Simulation summary

GaNiRhZr in F-43m / RPA@r2SCAN / formation energy -0.68 eV per atom
In3Co4Ge in Pmmm / PET-OMat-S (machine-learned potential) / elastic Debye temperature 298.2 K
TaCaN2 in R-3m / HSE06 / lowest optical phonon at the zone centre (negative if imaginary) 168.2 cm⁻¹
Zr2Ge in I4/mcm / r2SCAN / formation energy -0.82 eV per atom
Ti6AgAl in P-6m2 / PET-OMat-S (machine-learned potential) / lowest optical phonon at the zone centre (negative if imaginary) 112.7 cm⁻¹
CdTlFBr2 in P2_1/m / HSE06 / calculated band gap 4.08 eV
Sn2Rh in I4/mcm, biaxial ε_∥ = +1%, (001) plane / HSE06 / lowest optical phonon at the zone centre (negative if imaginary) 86.62 cm⁻¹
W3Ta2Hf in Cmm2 / r2SCAN / density of states within about 0.2 eV of the Fermi level 0.848 states/eV per atom / Drude plasma energy (mean over directions) 5.767 eV / resistivity times mean free path, ρλ (mean over directions) 8.450 10⁻¹⁶ Ω m²
SrTe (strontium telluride) in P6_3/mmc, -2.4% uniaxial strain parallel to [11-20] / PBEsol / calculated band gap 1.53 eV; vs lab value: unstrained SrTe (Fm-3m): smallest direct gap 3.6 eV (optical spectroscopy)
K2BaTa2O7 in I4/mmm, on the lattice of K2SrTa2O7 / PBEsol (remark: without LO-TO splitting) / highest zone-center phonon 809 cm⁻¹
niggliite (SnPt) / HSE06 / density of states within about 0.2 eV of the Fermi level 0.306 states/eV per atom / mean Fermi velocity 11.65 10⁵ m/s
Al2La2S in R-3m, lattice fixed to that of La2Al2Se / r2SCAN / phonon-limited resistivity at 300 K 65.5 μΩ cm
Mg3Au2Zn in Cmmm / PBEsol / formation energy -0.44 eV per atom
InTa3 in P4/mmm / optB88-vdW / bulk modulus 155 GPa
WTi in Fd-3m, lattice fixed to that of VW / HSE06 / lowest optical phonon at the zone centre (negative if imaginary) 175.3 cm⁻¹
Na2N2Cl in C2/m / vdW-DF3-opt2 / density of states within about 0.4 eV of the Fermi level 0.421 states/eV per atom